Computed values

r²SCAN gives Rh₂SbAs in Pmn2₁, orthorhombic a mean atomic volume of 17.1 Å³ per atom.

r²SCAN predicts that Zn₂FrF₆ in P3̄1m, trigonal has a mean atomic volume of 18.2 Å³ per atom.

r2SCAN+rVV10 predicts that Na₂PbO₆H₆ in R3̄, rhombohedral has a mean atomic volume of 9.6 Å³ per atom.

r²SCAN predicts that Ni₅CoTi₆ in C2/m, monoclinic has a mean atomic volume of 13.4 Å³ per atom.

r²SCAN gives Hf₂ScP₂ in P4/mbm, tetragonal a mean atomic volume of 17.3 Å³ per atom.

r2SCAN+rVV10 predicts that LaCeI5 in P21/m has a mean atomic volume of 40.0 Å³ per atom.

Measurements on Rb2PdBr6 (Fm-3m) find a volume of 27.94 Å³/atom (diffraction). r2SCAN+rVV10 predicts that vacancy-ordered double perovskite rubidium hexabromopalladate has a mean atomic volume of 30.4 Å³ per atom.

r²SCAN gives Rh₅Ti₄Zr in P4/mmm, tetragonal a mean atomic volume of 15.3 Å³ per atom.

When C7H8CuIN2O (P-1) is measured, the volume is 11.18 Å³/atom (153 K, diffraction). r2SCAN+rVV10 gives C7H8CuIN2O in P-1 a mean atomic volume of 10.7 Å³ per atom.

r2SCAN+U+rVV10 gives CoCu₂AgF₈ in P1, triclinic a mean atomic volume of 11.7 Å³ per atom.

r2SCAN+rVV10 gives AcBrCl₂ in Pm, monoclinic a mean atomic volume of 30.0 Å³ per atom.

r²SCAN gives InNi₂Ca₆ in Immm, orthorhombic a mean atomic volume of 28.6 Å³ per atom.

r2SCAN+U gives MgCuAg₂F₆ in P2₁/c, monoclinic a mean atomic volume of 12.1 Å³ per atom.

r²SCAN predicts that TlCdZrMg in Pmmm, orthorhombic has a mean atomic volume of 21.5 Å³ per atom.

r²SCAN gives Sr₂IF₃ in C2/m, monoclinic a mean atomic volume of 22.1 Å³ per atom.

As measured, C10H14B2Cl4N2O4Pt (P-1) has a volume of 11.96 Å³/atom (293 K, diffraction). r2SCAN+rVV10 gives C₁₀H₁₄B₂Cl₄N₂O₄Pt in P1̄, triclinic a mean atomic volume of 11.1 Å³ per atom.

r²SCAN gives Tc₂InBa₃O₉ in P6₃/mmc, hexagonal a mean atomic volume of 14.1 Å³ per atom.

r²SCAN predicts that Au₃Pd₂Mg in P1̄, triclinic has a mean atomic volume of 16.4 Å³ per atom.

r²SCAN predicts that Ga₂Ag₈Cu in C2/m, monoclinic has a mean atomic volume of 16.5 Å³ per atom.

r²SCAN gives Ti5MnRh6 in P2/m a mean atomic volume of 14.6 Å³ per atom.

r2SCAN+U predicts that NiMgAs₂O₇ in P2₁/c, monoclinic has a mean atomic volume of 12.1 Å³ per atom.

r²SCAN predicts that Al₃Sc₁₀Sb₃ in P6̄2m, hexagonal has a mean atomic volume of 22.4 Å³ per atom.

r²SCAN gives SnAu₈Pd₂ in C2/m, monoclinic a mean atomic volume of 17.5 Å³ per atom.

r²SCAN gives Cu₂Ni₂La₃Ge₂Si₂ in Immm, orthorhombic a mean atomic volume of 19.4 Å³ per atom.

r²SCAN predicts that Ga₂Ru₃Fe in P4/mmm, tetragonal has a mean atomic volume of 13.3 Å³ per atom.

Measurements on Ga4CoSm (Cmcm) find a volume of 17.32 Å³/atom (293 K, diffraction). r²SCAN predicts that Ga₄CoSm in Cmcm, orthorhombic has a mean atomic volume of 17.1 Å³ per atom.

r²SCAN predicts that Ga₃Ir₄Y₂Ge in P4̄m2, tetragonal has a mean atomic volume of 17.9 Å³ per atom.

r2SCAN+rVV10 gives PbCd₂Sb₂ in P3̄m1, trigonal a mean atomic volume of 29.1 Å³ per atom.

r²SCAN predicts that Cu₂ZrHf₃ in P4mm, tetragonal has a mean atomic volume of 18.7 Å³ per atom.

r2SCAN+U predicts that NaInWF6 in P-31c has a mean atomic volume of 18.2 Å³ per atom.

r²SCAN gives VTiS₂ in Pmma, orthorhombic a mean atomic volume of 15.8 Å³ per atom.

r²SCAN gives Ru₂La₂GeSi in P4mm, tetragonal a mean atomic volume of 21.9 Å³ per atom.